## tetragonal AgInS2
DFT-PBEsol results
lowest optical phonon at the zone centre (negative if imaginary): 33.56 cm⁻¹

## tetragonal RuPt2Cd [P4/mmm]
DFT (r2SCAN) results
density: 16.01 g/cm³
mean distance to the nearest neighbour: 2.729 Å
lattice constant a: 2.786 Å
lattice constant c: 8.066 Å
mean distance from the Cd site to its 12 nearest neighbours: 2.883 Å

## cubic TiRuIrIn [F-43m]
PBEsol+DMFT results
largest lasting moment of a d shell in the paramagnet: 0.047 μB
largest instantaneous moment of a d shell: 1.504 μB
mass enhancement of the quasiparticles: 1.123

## tetragonal CdSc2Ag [P4/mmm]
PET-OMat-S (machine-learned potential) results
elastic constant C44: 47.39 GPa
Poisson's ratio (Hill average): 0.309
longitudinal speed of sound in a polycrystal: 4.296 km/s
transverse speed of sound in a polycrystal: 2.260 km/s
elastic Debye temperature: 271.4 K

## orthorhombic In2Ga2AlP5 [Imm2]
DFT (r2SCAN) results
remark: without LO-TO splitting
highest zone-center phonon frequency: 432 cm⁻¹

## trigonal RbK3Na2As2 [P3m1]
MACE-MPA-0 (machine-learned potential) results
remark: without LO-TO splitting
highest zone-center phonon frequency: 149 cm⁻¹

## tetragonal YCo2P2 [I4/mmm], -2.4% isotropic strain within the (100) plane
OFR2 results
density of states within about 0.2 eV of the Fermi level: 0.377 states/eV per atom
spin polarisation near the Fermi level: 3.39 %
largest spin moment on one atom: 0.658 μB
energy relative to the unstrained cell: 18.53 meV/atom
mean in-plane stress, positive in tension: -9.037 GPa

## tetragonal ZnZr3N4 [I4/mmm], at the lattice parameters of MgZr3N4
DFT (r2SCAN) results
resistivity at 300 K: 32.2 μΩ cm

## monoclinic AgBO2 [C2/c]
r2SCAN+D3(BJ) results
lowest optical phonon at the zone centre (negative if imaginary): 90.00 cm⁻¹

## orthorhombic TaW3Mo4 [Pmmm], -0.75% isotropic strain within the (100) plane
PET-OMat-S (machine-learned potential) results
energy relative to the unstrained cell: 2.839 meV/atom
mean in-plane stress, positive in tension: -3.808 GPa

## hexagonal Mg3N2 [P63/mmc], +3% isotropic strain within the (0001) plane
PBEsol+D3(BJ) results
calculated smallest direct gap: 1.246 eV
observed: unstrained Mg3N2 (anti-bixbyite, Ia-3): band gap = 2.8 eV

## rhombohedral In2Ga3P4Sb [R3m]
DFT (r2SCAN) results
lattice constant a: 4.082 Å
lattice constant c: 50.14 Å
density: 4.712 g/cm³
mean distance to the nearest neighbour: 2.440 Å
shortest distance from In to its first shell of neighbours: 2.524 Å
longest distance from In to its first shell of neighbours: 2.562 Å

## Mg2HgTe3 [Cc]
DFT (r2SCAN) results
volume: 34.3 Å³ per atom

## HfGe [P63/mmc]
DFT-PBEsol results
density of states within about 0.2 eV of the Fermi level: 0.131 states/eV per atom
Drude plasma energy (mean over directions): 2.694 eV
Drude plasma energy (along c): 3.190 eV
resistivity times mean free path, ρλ (mean over directions): 47.34 10⁻¹⁶ Ω m²
resistivity times mean free path, ρλ (in the basal plane): 57.66 10⁻¹⁶ Ω m²
resistivity times mean free path, ρλ (along c): 34.86 10⁻¹⁶ Ω m²

## orthorhombic Tl4Au4Se2TeS [Imm2]
hybrid DFT (HSE06) results
calculated smallest direct gap: 1.060 eV

## rhombohedral InGa3P3As [R3m], -1.5% (0001) biaxial strain, out-of-plane dimension fixed
DFT (r2SCAN) results
energy relative to the unstrained cell: 6.072 meV/atom
mean in-plane stress, positive in tension: -3.025 GPa

## tetragonal Cd4Cu4As3P [I4mm]
PET-OMAD-S (machine-learned potential) results
remark: without LO-TO splitting
highest zone-center phonon frequency: 284 cm⁻¹

## tetragonal zircon BiVO4, +0.8% isotropic strain within the (001) plane
DFT-PBEsol results
remark: without LO-TO splitting
highest zone-center phonon frequency: 855 cm⁻¹
observed: unstrained BiVO4 (I41/amd): highest zone-centre phonon = 858 cm⁻¹ (Raman)

## tetragonal MgZnGe2As4 [I-4]
DFT (LDA) results
remark: doubtful: the gap is so narrow that the bands may be inverted
hole mass (harmonic mean over directions): 0.057 m_e

## trigonal MgZn5Se4Te2 [P31m]
DFT-PBEsol results
elastic Debye temperature: 243.2 K

## tetragonal PbTa2O6 [P4/mmm], +1.5% [001] uniaxial strain
DFT (r2SCAN) results
lowest optical phonon at the zone centre (negative if imaginary): -55.58 cm⁻¹
mean electronic relative permittivity: 5.489
long-wavelength refractive index (mean over directions): 2.343
birefringence (extraordinary less ordinary index): -0.074

## MgAgAs-type TiPtGe
DFT (r2SCAN) results
calculated smallest direct gap: 1.983 eV

## tetragonal MgIrGa [I4mm], +2% isotropic strain within the (001) plane
BLYP results
remark: without LO-TO splitting
highest zone-center phonon frequency: 300 cm⁻¹

## orthorhombic ZrNb5 [Cmmm], 7.5 GPa
DFT (r2SCAN) results
lowest optical phonon at the zone centre (negative if imaginary): 96.57 cm⁻¹

## rhombohedral SrCaTi2O6 [R3]
DFT (LDA) results
mean electronic relative permittivity: 4.769
long-wavelength refractive index (mean over directions): 2.184
birefringence (extraordinary less ordinary index): -0.242

## Cd3PbTe4 [Pmm2]
DFT (LDA) results
hole mass (harmonic mean over directions): 0.685 m_e

## InVO4 [Pnc2]
PET-OMat-S (machine-learned potential) results
energy relative to the Cmcm structure: 68.33 meV/atom

## monoclinic W2Nb2S4Te3Se [Pm]
DFT (LDA) results
calculated band gap: 0.00 eV

## triclinic Ba2AlGa3O8 [P1]
MACE-MPA-0 (machine-learned potential) results
shear modulus (Hill average): 34.75 GPa
Young's modulus (Hill average): 90.10 GPa
highest zone-centre vibration of the computed cell: 815.0 cm⁻¹
energy of mixing from BaAl2O4 and BaGa2O4 in the Ama2 structure: 1.195 meV/atom
Poisson's ratio (Hill average): 0.296
longitudinal speed of sound in a polycrystal: 5.080 km/s

## tetragonal TiRuNiAl [P4mm], at the lattice parameters of TiRuRhAl
vdW-DF-cx results
density of states within about 0.2 eV of the Fermi level: 0.556 states/eV per atom
mean Fermi velocity: 3.008 10⁵ m/s

## CoNiCuAl3 [P3m1], +1.6% biaxial strain in the (11-20) plane, other dimensions held
hybrid DFT (HSE06) results
density of states within about 0.2 eV of the Fermi level: 0.273 states/eV per atom

## orthorhombic Mo3Mn [Cmmm]
DFT (r2SCAN) results
remark: without LO-TO splitting
highest zone-center phonon frequency: 263 cm⁻¹